Calculated properties

When trigonal Mg₂Pb₄Se₅Te (space group P3m1) is calculated with vdW-DF, the E_form is -0.74 eV atom⁻¹. We ran DD-r²SCANH+SOC on orthorhombic SrHfO₃ (space group Cmcm) and found that its theoretical lowest direct bandgap is 5.907 eV. In the lab, SrHfO3 (Pnma) shows a band gap of 6.1 eV (film, spectroscopic ellipsometry).